DFT results

Re2Co21B6 [No. 225] by PBEsol, Reuss's bound at 300 K => PBEsol Reuss bulk modulus KR at 300 K 277.3 GPa
CaIr [Pm-3m] by DFT-PBE => magnetic moment per atom 0.0 μB/atom
FePdF5 [No. 2] by DFT-HSE06 => calculated band-gap energy 3.8 eV
ZrAs2 [Pnma] by DFT-PBE => crystal density 6.90 g cm⁻³, E_hull (compound itself excluded from the hull) -79 meV/atom, E_coh per atom 4.90 eV atom⁻¹, N(EF) 0.12 per eV per atom
MgIr2Pt2Zn3 [P4/mmm] by DFT-r2SCAN => V/N 14 Å³ per atom
Li10Ca2O7 [No. 164] by DFT-r2SCAN => magnetic moment per atom 0.0 μB/atom
chalcopyrite In0.5Al0.5As by r²SCAN+rVV10 => calculated band-gap energy 1.3 eV
NiTaO4 [No. 3] by DFT-r2SCAN => crystal density 8.16 g cm⁻³, E_coh per atom 6.17 eV atom⁻¹
tetragonal copper manganese arsenide [No. 129] by DFT-r2SCAN => site magnetic moment (max.) 3.97 Bohr magnetons, μ_0M_s 0.00 T, abs((N_↑ − N_↓)/(N_↑ + N_↓)) at EF 0.0 %, ferromagnetic stabilization energy relative to the lowest competing magnetic order -155 meV per magnetic atom [expt.: MnCuAs (tetragonal Cu2Sb type, P4/nmm): ordered moment 3.6 μB (film, for Mn, 300 K, neutron diffraction)]
dipotassium dicarbonate [No. 4] by DFT-r2SCAN => V/N 14 Å³ per atom
cerussite (lead(II) carbonate) by r²SCAN+rVV10 => formation energy -1.5 eV atom⁻¹ [expt.: formation enthalpy -700 kJ/mol (cerussite, 298 K)]
NiP2 [Pnma] by DFT-PBE => magnetic moment per atom 0.0 μB/atom
Mn(OH)Br [No. 186] by r²SCAN+rVV10 => site magnetic moment (max.) 4.20 Bohr magnetons, μ_0M_s 0.00 T, ferromagnetic stabilization energy relative to the lowest competing magnetic order -13 meV per magnetic atom
germanium monoarsenide [No. 81] by r²SCAN+D4 => magnetic moment per atom 0.0 μB/atom
MnH2BO3(OH) [P21] by DFT-PBE => V/N 10 Å³ per atom
magnesium thioaluminate [No. 166] by r²SCAN+rVV10 => magnetic moment per atom 0.0 μB/atom
LiCoBO3 [No. 2] by PBEsol, harmonic => minimum PBEsol ω_opt at Γ (< 0 if imaginary) 94 cm^-1, PBEsol maximum zone-center phonon frequency without the nonanalytic term 1251 cm^-1, lowest phonon frequency at cell-doubling q-points (PBEsol, negative if imaginary) 59 cm^-1, PBEsol frequency of the most unstable phonon mode (negative, or 0 if no mode is unstable) 0 cm^-1, ω_max (PBEsol phonons) 1362 cm^-1, centroid of the PBEsol phonon density of states 486 cm^-1
YAl2 [Fd-3m] by DFT-PBE => bulk modulus B 80 GPa [expt.: bulk modulus 80 GPa]
ScRh6GeP3 [No. 174] by DFT-r2SCAN => crystal density 8.69 g cm⁻³, E_hull (compound itself excluded from the hull) 29 meV/atom, E_coh per atom 5.52 eV atom⁻¹, N(EF) 0.44 per eV per atom
niobium(IV) oxychloride [No. 12] by r²SCAN+rVV10 => crystal density 3.73 g cm⁻³, E_hull (compound itself excluded from the hull) -34 meV/atom, E_coh per atom 5.19 eV atom⁻¹
cubic double perovskite barium yttrium niobate by derived from the RPA on formation and cohesion (on PBEsol's orbitals) => RPA formation energy per O atom -5.57 eV
BaBiO2Br [Cmmm] by r²SCAN+rVV10 => crystal density 6.59 g cm⁻³, E_hull (compound itself excluded from the hull) 32 meV/atom, E_coh per atom 4.55 eV atom⁻¹
elpasolite Cs2KCeF6 by DFT-HSE06 => calculated band-gap energy 3.7 eV
Cr2MnP [No. 121] by DFT-PBE => site magnetic moment (max.) 1.19 Bohr magnetons, μ_0M_s 0.35 T, abs((N_↑ − N_↓)/(N_↑ + N_↓)) at EF 14 %, ferromagnetic stabilization energy relative to the lowest competing magnetic order 23 meV per magnetic atom